First-principles data

- MoMnNi2 [Pmmm]: DFT-PBEsol (remark: not the ground state) ρ_calc 9.410 g/cm^3, mean nearest-neighbour (NN) spacing 2.462 Å, cell length a 2.562 Å, cell parameter along the b axis 3.701 Å, cell parameter along the c axis 4.993 Å, mean distance between the manganese site and the 12 closest atoms 2.548 Å
- half-Heusler yttrium platinum bismuth: DFT (LDA) ρ_calc 11.47 g/cm^3, mean nearest-neighbour (NN) spacing 2.851 Å, cell length a 6.585 Å, mean distance between the yttrium site and the 4 closest atoms 2.851 Å; vs experiment: a = 6.651 Å (single crystal)
- FeAuSi2 [Pmn2_1]: DFT-PBE ρ_calc 8.933 g/cm^3, mean nearest-neighbour (NN) spacing 2.378 Å, cell length a 3.354 Å, cell parameter along the b axis 5.558 Å, cell parameter along the c axis 6.162 Å, mean distance between the iron site and the 10 closest atoms 2.637 Å
- InAlSbAs [Pmm2]: DFT-PBEsol ρ_calc 4.944 g/cm^3, mean nearest-neighbour (NN) spacing 2.581 Å, cell length a 4.296 Å, cell parameter along the b axis 4.338 Å, cell parameter along the c axis 6.101 Å, mean distance between the antimony site and the 4 closest atoms 2.710 Å
- ScPb2TaS6 [Fm-3m]: DFT-PBE ρ_calc 5.860 g/cm^3, mean nearest-neighbour (NN) spacing 2.632 Å, cell length a 9.809 Å, mean distance between the sulfur site and the 2 closest atoms 2.452 Å
- HfO2 (hafnium(IV) oxide) [P3_121]: DFT-r2SCAN ρ_calc 4.793 g/cm^3, mean nearest-neighbour (NN) spacing 1.937 Å, cell length a 6.127 Å, cell parameter along the c axis 6.730 Å, shortest distance between hafnium and a neighbouring atom 1.937 Å; vs experiment: HfO2 (phase not stated): density = 10.2 g/cm³
- In2AsSb [P-4m2]: DFT-PBE (remark: doubtful) ρ_calc 5.416 g/cm^3
- Zn2SSe [P4/nmm]: DFT-r2SCAN ρ_calc 5.710 g/cm^3, mean nearest-neighbour (NN) spacing 2.511 Å, cell length a 3.678 Å, cell parameter along the c axis 10.39 Å, mean distance between the zinc site and the 6 closest atoms 2.601 Å
- AgInS2 [R-3m]: DFT-PBE ρ_calc 5.853 g/cm^3, mean nearest-neighbour (NN) spacing 2.704 Å, cell length a 3.820 Å, cell parameter along the c axis 19.32 Å, mean distance between the indium site and the 6 closest atoms 2.676 Å; vs experiment: a = 3.76, c = 19.364 Å (diffraction); AgInS2 (chalcopyrite, I-42d): density = 4.97 g/cm³
- Sn2BiTaO6 [I4/m]: DFT (LDA) ρ_calc 8.497 g/cm^3, mean nearest-neighbour (NN) spacing 2.113 Å, cell length a 5.777 Å, cell parameter along the c axis 8.470 Å, mean distance between the tin site and the 4 closest atoms 2.528 Å
- Sr2TiZrO6 [P4mm]: DFT (LDA) ρ_calc 5.340 g/cm^3, mean nearest-neighbour (NN) spacing 2.062 Å, cell length a 5.592 Å, cell parameter along the c axis 4.080 Å, mean distance between the zirconium site and the 6 closest atoms 2.047 Å
- NbTiSiGe [Pmmm]: DFT-PBE ρ_calc 6.269 g/cm^3, mean nearest-neighbour (NN) spacing 2.632 Å, cell length a 3.637 Å, cell parameter along the b axis 3.805 Å, cell parameter along the c axis 4.622 Å, mean distance between the niobium site and the 12 closest atoms 2.855 Å
- Pd5ZnSe [P4/mmm]: DFT-PBEsol ρ_calc 10.54 g/cm^3, mean nearest-neighbour (NN) spacing 2.572 Å, cell length a 3.928 Å, cell parameter along the c axis 6.912 Å, mean distance between the zinc site and the 12 closest atoms 2.744 Å; vs experiment: a = 3.936, c = 6.913 Å (single crystal, 100 K, single-crystal synchrotron X-ray diffraction)
- Ti4Hf2CN [P-3m1]: DFT-r2SCAN ρ_calc 7.925 g/cm^3, mean nearest-neighbour (NN) spacing 2.348 Å, cell length a 3.049 Å, cell parameter along the c axis 14.95 Å, mean distance between the hafnium site and the 12 closest atoms 3.080 Å
- KNaCr2F8 [Immm]: DFT-PBEsol ρ_calc 3.057 g/cm^3, mean nearest-neighbour (NN) spacing 1.979 Å, cell length a 6.164 Å, cell parameter along the b axis 7.303 Å, cell parameter along the c axis 7.677 Å, mean distance between the potassium site and the 4 closest atoms 2.431 Å
- Re3Rh5 [Pmm2]: DFT-PBEsol ρ_calc 16.09 g/cm^3, mean nearest-neighbour (NN) spacing 2.659 Å, cell length a 2.706 Å, cell parameter along the b axis 4.327 Å, cell parameter along the c axis 9.460 Å, mean distance between the rhodium site and the 12 closest atoms 2.694 Å
- Sc5Al3N8 [P3m1]: DFT-r2SCAN ρ_calc 3.559 g/cm^3, mean nearest-neighbour (NN) spacing 2.043 Å, cell length a 3.611 Å, cell parameter along the c axis 17.26 Å
- CsAlO2 [Fd-3m], +1% biaxial strain in the (001) plane: DFT-PBEsol ρ_calc 4.727 g/cm^3, mean nearest-neighbour (NN) spacing 2.156 Å, shortest Al–X distance (X in the first shell) 1.762 Å, longest center-to-vertex distance in the Al coordination polyhedron 1.762 Å, strain component in the direction normal to (001) -1.281 %
- Sn5S7Se3 [P3m1], P3m1 order with 20% unlike pairs: PBE+D3(BJ) ρ_calc 5.009 g/cm^3, mean nearest-neighbour (NN) spacing 2.615 Å, cell length a 3.715 Å, cell parameter along the c axis 29.25 Å
- AuBiTe2O8 [P2], at 12 GPa: DFT-PBEsol ρ_calc 8.688 g/cm^3, mean nearest-neighbour (NN) spacing 1.978 Å, shortest Au–X distance (X in the first shell) 2.230 Å, longest center-to-vertex distance in the Au coordination polyhedron 2.230 Å, volume change -16.68 %
- RhCo [Fd-3m]: DFT (LDA) ρ_calc 11.29 g/cm^3, mean nearest-neighbour (NN) spacing 2.562 Å, cell length a 7.248 Å
- LuBi2FeO6 [R-3], at 20 GPa: DFT-PBEsol ρ_calc 10.94 g/cm^3, mean nearest-neighbour (NN) spacing 1.976 Å, mean distance between the lutetium site and the 6 closest atoms 2.122 Å
- galena (PbS) [Fm-3m]: DFT-r2SCAN ρ_calc 7.457 g/cm^3, mean nearest-neighbour (NN) spacing 2.987 Å, cell length a 5.973 Å, mean distance between the lead site and the 6 closest atoms 2.987 Å; vs experiment: density = 7.5 g/cm³ (cubic), a = 5.936 Å (cubic, 299 K)
- hexagonal gadolinium oxysulphide [P-3m1]: DFT-PBEsol ρ_calc 7.540 g/cm^3, mean nearest-neighbour (NN) spacing 2.403 Å, cell length a 3.820 Å, cell parameter along the c axis 6.597 Å, mean distance between the gadolinium site and the 4 closest atoms 2.289 Å; vs experiment: density = 7.3 g/cm³ (Tb-activated phosphor), a = 3.851, c = 6.667 Å (hexagonal)
- Be3MnAu3Ag [R3]: DFT-PBEsol ρ_calc 12.06 g/cm^3, mean nearest-neighbour (NN) spacing 2.444 Å, cell length a 6.978 Å, cell parameter along the c axis 7.651 Å, mean distance between the silver site and the 10 closest atoms 2.662 Å
- BaHf3O6 [P4/mmm]: DFT-PBEsol ρ_calc 9.453 g/cm^3, mean nearest-neighbour (NN) spacing 2.175 Å, cell length a 4.085 Å, cell parameter along the c axis 8.093 Å, average distance from the Hf site to its first coordination shell 2.405 Å
- WSnS4 [P-6m2]: rev-vdW-DF2 ρ_calc 5.944 g/cm^3, mean nearest-neighbour (NN) spacing 2.511 Å, cell length a 3.379 Å, cell parameter along the c axis 12.17 Å, mean distance between the tin site and the 6 closest atoms 2.555 Å
- Sc2AlN3 [P-3m1]: DFT-PBEsol ρ_calc 3.620 g/cm^3, mean nearest-neighbour (NN) spacing 2.031 Å, cell length a 3.614 Å, cell parameter along the c axis 12.89 Å, mean distance between the scandium site and the 4 closest atoms 2.111 Å
- Ba2PbHfO6 [P4/mmm]: DFT-r2SCAN ρ_calc 8.335 g/cm^3, mean nearest-neighbour (NN) spacing 2.260 Å, cell length a 5.968 Å, cell parameter along the c axis 4.231 Å, mean distance between the hafnium site and the 6 closest atoms 2.077 Å
- Nb2TaRe [P2/m]: DFT-PBEsol ρ_calc 13.84 g/cm^3, mean nearest-neighbour (NN) spacing 2.736 Å, cell length a 2.814 Å, cell parameter along the b axis 4.538 Å, cell parameter along the c axis 5.288 Å, lattice angle β of the conventional cell 100.8 deg
- Sn3MoSe4Te4 [P3m1]: rev-vdW-DF2 ρ_calc 6.587 g/cm^3, mean nearest-neighbour (NN) spacing 2.835 Å, cell length a 3.708 Å, cell parameter along the c axis 27.06 Å, mean distance between the tin site and the 6 closest atoms 2.988 Å
- TiNb3Si2C6 [P3m1]: DFT-r2SCAN ρ_calc 4.934 g/cm^3, mean nearest-neighbour (NN) spacing 1.988 Å, cell length a 3.271 Å, cell parameter along the c axis 16.52 Å, mean distance between the titanium site and the 4 closest atoms 2.036 Å